MgMn2Zn4O7 (space group R3m, No. 160) by HSE (remark: not the ground state) → magnetization M 0.71 Bohr magnetons per atom
Ge3S5Se (space group R3, No. 146) by r2SCAN+rVV10 → volume per atom 20.4 A^3/atom
ZnTe (space group P3m1) by PBEsol+D3(BJ) → calculated lowest direct band-gap energy E_dir 1.255 eV [experiment: ZnTe (cubic, F-43m): band gap = 2.28 eV (300 K, direct)]
stannite-type Cu2ZnGeS4, -1% biaxial strain parallel to (001) by HSE → minimum optical phonon frequency ω_min at the Γ point (imaginary modes negative) 81.94 cm-1
Mo6Mn4CoPd (space group I4/mmm, No. 139) by GGA-PBEsol (remark: without LO-TO splitting) → ω_max(Γ) 343 cm-1
PtPd5As (space group P4/mmm, No. 123) by SevenNet-0 (machine-learned potential) (remark: without LO-TO splitting) → ω_max(Γ) 199 cm-1
BaBiBO4 (space group C2/m, No. 12) by GGA-PBEsol (remark: without LO-TO splitting) → ω_max(Γ) 1277 cm-1
VTiCN (space group R3m, No. 160), under 5 GPa pressure by HSE → calculated bandgap energy 0.00 eV
CuRh2Al (space group Fm-3m, No. 225) by r²SCAN → volume per atom 13.0 A^3/atom
Mg2HgZnSe4 (space group P3m1, No. 156) by r²SCAN → E_f -0.99 eV per atom
CaMgSe2 (space group R-3m, No. 166) by GGA-PBEsol → total (electronic + ionic) dielectric constant 14.1
Te (space group P3_121, No. 152) by optB88-vdW (remark: without LO-TO splitting) → ω_max(Γ) 126 cm-1 [experiment: highest zone-centre phonon = 144 cm⁻¹ (crystalline tellurium (helical chains), Raman spectroscopy)]
PdAgZn (space group I4mm, No. 107) by HSE12s (remark: doubtful: it relaxed to a cell whose proportions differ from the given one's by over 8%) → elastic stiffness constant C13 98.50 GPa, elastic stiffness constant C33 119.1 GPa, elastic stiffness constant C44 60.18 GPa, Hill-averaged Poisson ratio 0.371, longitudinal sound speed in the polycrystalline material 3.803 km/s, transverse acoustic velocity v_T in polycrystalline form 1.722 km/s
AgTlTe (space group Cmcm, No. 63) by rMS-RPBEl → CBM effective mass 0.09 mₑ
ordered NiSn1.25Ge0.75 (space group P-43m, No. 215) by GGA-PBEsol → maximum zone-centre vibrational frequency of the computational cell 219.2 cm-1, energy of mixing ΔE_mix (reference states: NiSn2 and NiGe2, both in space group Fm-3m) 38.15 meV/atom
Ta3Cu2Al3 (space group P3m1, No. 156) by revTPSS → electronic density of states near the Fermi level (within about 0.2 eV) 0.424 states/eV per atom